| formula | space group | system | theory | remark | result | measured |
|---|---|---|---|---|---|---|
| NaI | Fm-3m | - | HSE06 | - | calculated smallest direct gap 4.682 eV | band gap = 5.9 eV (at an uncertain temperature) |
| Cr₂NaKSe₄ | #12 | (010)-layered antiferromagnetic order | optB86b-vdW+U | - | largest spin moment on one atom 3.255 μB | - |
| Pt4GePb | P-6m2 | - | r2SCAN | - | formation energy 0.0 eV/atom | - |
| Hf4In2BO | P-3m1 | - | r2SCAN | - | density of states at the Fermi level 0.464 states/eV per atom | - |
| TiTaMo2 | Imm2 | +1% biaxial strain in the (100) plane | PBEsol | - | longest distance from Mo to its first shell of neighbours 2.782 Å; strain normal to the (100) plane -0.825 % | - |
| CdGeNBi | #156 | - | RPBE | - | calculated band gap 0.0 eV | - |
| PtSSe | #186 | at a pressure of 1 GPa | r2SCAN+D3(BJ) | - | density of states within about 0.2 eV of the Fermi level 0.566 states/eV per atom | - |
| SnMgO₂ | #99 | - | vdW-DF2 | - | formation energy -2.0 eV/atom | - |
| ZnSiO3 | R32 | - | rSCAN | doubtful | hole mass (harmonic mean over directions) 1.335 m_e | - |
| Cr₃Pb₂SrO₉ | #42 | - | PBE+U | - | formation energy -2.1 eV/atom | - |
| Mg4ReGa | F-43m | - | AM05 | - | volume 18 Å³/atom | - |
| Sn₃Si | #156 | - | PET-OMat-S (machine-learned potential) | - | formation energy 0.1 eV/atom | - |
| In₂GaN₃ | #164 | lattice parameters set to AlIn₂N₃ values | PBE | - | mean distance to the nearest neighbour 2.233 Å; mean distance from the Ga site to its 6 nearest neighbours 2.173 Å | - |
| Sn₂InAg | #187 | uniaxial [112̄0] strain of -3% | TPSS | - | uniaxial stress, positive in tension -0.098 GPa | - |
| AlGaNP | #156 | (0001)-plane biaxial strain: -0.8% | r2SCAN | - | lowest optical phonon at the zone centre (negative if imaginary) 79.59 cm⁻¹ | - |
| Fe₂Ca₃Ge₄O₁₄ | #150 | - | PBE+U | - | net magnetic moment 0.0 μB/atom | - |